DFT results

Within DFT-PBE, Zn3CdO4 in Pm-3m, no. 221 is found to have a v_t (polycrystal) of 2.805 km/s and an elastic-constant Debye temperature T_D of 418.6 K. The (100) surface of Co2Al5 in C2/m (4.2 Å film) was studied in optB88-vdW, where its WF equals 4.58 eV. The point defect V_{Na}^{0} in sodium chloride (NaCl) (32 atoms per supercell) was studied in vdW-DF, where its total spin magnetic moment of the cell equals 0.948 μB and its largest local spin magnetic moment μ_spin equals 0.096 μB. As measured, SnO2 (P42/mnm) has an electron affinity of 4.8 eV. a rutile tin dioxide(001) slab (d_slab = 4.9 Å) was studied in DFT-r2SCAN, where its conduction band minimum below the vacuum level equals 5.75 eV. Within DFT-PBEsol, the point defect In_{Ge} in CdGe2I6 in P-3m1, no. 164 (1 of 8 replaced) (remark: doubtful: the moment doesn't fit the electron count, so bands are partly filled on this k-mesh) is found to have a total spin magnetic moment of the cell of 0.553 μB and a largest local spin magnetic moment μ_spin of 0.114 μB. Within DFT-HSE06, a Cd2SSe(11-20) slab in P3m1, no. 156 (d_slab = 4.2 Å) is found to have a conduction band minimum below the vacuum level of 3.38 eV. Sr4HfZrTi2O12 in I4/mmm, no. 139 was studied in MACE-MPA-0 (machine-learned potential), where its V/N equals 13.4 Å³/atom. Within DFT-PBEsol, a (0001) film of Ti (about 9 Å thick, with Ta for the outermost Ti) is found to have a theoretical E_gap of 0.00 eV. The point defect V_{Ir}^{0} in IrPtPd2Si4 in Pm, no. 6 (32-atom host supercell, chemical potentials taken from the elemental phases) was studied in r²SCAN+rVV10 (remark: doubtful: it includes the strain energy of another functional's geometry), where its energy of formation equals 2.67 eV. Within revPBE, an YCoC2(010) slab in Amm2, no. 38 (d_slab = 6.8 Å) (remark: doubtful: it includes the strain energy of another functional's geometry) is found to have an E_surf of 2.18 J/m2. Experimentally, bulk GaAs0.4P0.6 (alloy, F-43m) has a band gap of 2.1 eV (300 K). a Ga5P3As2(11-20) slab in R3m, no. 160 (d_slab = 7.9 Å) was studied in HSE03, where its theoretical E_gap equals 1.68 eV. Within DFT-PBE, D022 tantalum trialuminide in I4/mmm, no. 139 is found to have a density of states within about 0.2 eV of the Fermi energy of 0.165 states/eV per atom and an average v_F of 3.444 10⁵ m/s. The point defect V_{Ca}^{0} in LiCaN in Pnma, no. 62 (24 atoms per supercell) was studied in DFT-r2SCAN, where its average outward displacement of the defect's nearest neighbors equals -0.411 Å and its maximum atomic displacement in the host lattice equals 2.297 Å. Within DFT-PBEsol, a Sn2GePb(11-20) slab in P3m1, no. 156 (d_slab = 4.5 Å) (remark: doubtful: the gap is so narrow that the bands may be crossed or inverted) is found to have a theoretical direct band gap of 0.081 eV. InGaAl3B3N8 in Pm, no. 6 was studied in DFT-PBEsol, where its ε_s equals 14.4. Within DFT-PBE, K4AgAuSbAs in Cm is found to have a theoretical E_gap of 1.09 eV. Within DFT-PBE, a delafossite silver chromite(10-10) slab (d_slab = 5.2 Å) (remark: not the ground state) is found to have a largest local spin magnetic moment μ_spin of 3.227 μB. Within DFT-r2SCAN, the (001) surface plane of calcium carbide (CaC2) in I4/mmm, no. 139 (d_slab = 6.3 Å) is found to have an ionisation energy of 6.15 eV. VGaO3 in R32, no. 155 was studied in PET-OMat-S (machine-learned potential), where its V/N equals 10.4 Å³/atom. An ultrathin sheet of titanium disulfide (TiS2) in P6_3/mmc, no. 194 (2-layer-thick film) was studied in DFT (LDA), where its ionisation energy equals 6.61 eV. Within DFT-PBEsol, the point defect V_{Ge}^{0} in Zr2GeSiS2 in P-4m2, no. 115 (24 atoms per supercell) is found to have an average outward displacement of the defect's nearest neighbors of -0.031 Å and a maximum atomic displacement in the host lattice of 0.083 Å. Within PBE+D3(BJ), indium monosulfide (InS) in R3m, no. 160 is found to have a lattice constant a of 3.880 Å and a unit cell dimension c of 24.11 Å. SnGeCSi5 in Amm2, no. 38 was studied in DFT-r2SCAN (remark: doubtful: it includes the strain energy of another functional's geometry), where its formation energy from the elements equals 0.45 eV/atom. HfTa2C3 in I4/mmm, no. 139 was studied in r²SCAN+SOC, where its density of states within about 0.2 eV of the Fermi energy equals 0.273 states/eV per atom. a TiVO4(100) slab in Cmmm, no. 65 (d_slab = 9.6 Å) was studied in SevenNet-l3i5 (machine-learned potential), where its E_surf equals 0.69 J/m2. Within DFT-PBEsol, the (001) surface of B20 RhSi in P213 (4.7 Å film) (remark: doubtful: it includes the strain energy of another functional's geometry) is found to have an E_surf of 1.57 J/m2. Experiment gives Mg0.5Zn0.5O (alloy) a band gap of 4.5 eV (film). Within DFT-PBEsol, a MgZnO2(11-20) slab in P3m1, no. 156 (d_slab = 9.8 Å) is found to have a theoretical E_gap of 2.06 eV. Within DFT-r2SCAN, ScSbSe2Te in R3m, no. 160 is found to have an orientationally averaged effective hole mass (harmonic average) of 0.471 m_0. Within DFT-PBEsol, an YAlGe(010) slab in Cmcm, no. 63 (d_slab = 5.2 Å) (remark: doubtful) is found to have a density of states within about 0.2 eV of the Fermi energy of 0.397 states/eV per atom. a PbSn(11-20) slab in R-3m, no. 166 (d_slab = 6.8 Å) was studied in DFT-PBE, where its WF equals 3.62 eV. A neutral S-on-Se antisite in YbTlSSe in R3m (28-atom cell, from the pure elements) was studied in DFT-r2SCAN (remark: doubtful: it includes the strain energy of another functional's geometry), where its energy of formation equals -0.28 eV. Within DFT-PBEsol, the point defect V_{C}^{0} (next to 1 Si and 3 W) in WSiC2 in P3m1, no. 156 (32 atoms per supercell) is found to have an average outward displacement of the defect's nearest neighbors of -0.176 Å and a maximum atomic displacement in the host lattice of 0.213 Å.